Cs4Ge(P2Se6)2 in Pca21
functional: DFT (LDA)
V/N: 29.1 Å^3/atom
experimental value: volume = 32.01 Å³/atom (293 K, diffraction)

Ti-Mn compound TiMn2 in P63/mmc
functional: BLYP
V/N: 13.0 Å^3/atom
experimental value: volume = 13.27 Å³/atom (diffraction)

HfB2O5 in P21/c
functional: vdW-DF2
V/N: 9.0 Å^3/atom

szomolnokite (FeSO4·H2O) in C2/c
functional: DFT (LDA)
V/N: 9.4 Å^3/atom
experimental value: volume = 10.10 Å³/atom (113 K, diffraction)

BGSe in Pc
functional: DFT (PBE)
V/N: 27.9 Å^3/atom
experimental value: volume = 26.01 Å³/atom (93 K, diffraction)

titanite-type CaSi2O5 in C2/c
functional: PBE+D3
V/N: 10.1 Å^3/atom
experimental value: volume = 10.00 Å³/atom (diffraction)

rutile lead(IV) oxide
functional: HSE06+D3
V/N: 13.6 Å^3/atom
experimental value: volume = 13.88 Å³/atom (diffraction)

metallic lead in Fm-3m
functional: B3LYP
V/N: 33.1 Å^3/atom
experimental value: volume = 30.32 Å³/atom (diffraction)

carobbiite (potassium fluoride)
functional: vdW-DF-cx
V/N: 19.2 Å^3/atom
experimental value: volume = 19.11 Å³/atom (diffraction)

LaTe3 in Cmcm
functional: optB88-vdW
V/N: 32.9 Å^3/atom

potassium nonahydridorhenate(VII) in P-62m
functional: vdW-DF2
V/N: 12.4 Å^3/atom
experimental value: volume = 12.23 Å³/atom (diffraction)

inverse spinel cobalt gallate in Imma
functional: B3LYP
V/N: 10.5 Å^3/atom

caesium lithium sulphate in Pnma
functional: DFT (PBE)
V/N: 17.1 Å^3/atom
experimental value: volume = 16.19 Å³/atom (diffraction)

calcite-type zinc(II) carbonate
functional: optB86b-vdW
V/N: 9.5 Å^3/atom
experimental value: volume = 9.39 Å³/atom (diffraction)

monoclinic neodymium dititanate in P21
functional: r²SCANh
V/N: 12.3 Å^3/atom
experimental value: volume = 12.26 Å³/atom (293 K, diffraction)

chromium(III) oxide chloride in Pmmn
functional: revTPSS
remark: it relaxed far from the starting structure
V/N: 19.4 Å^3/atom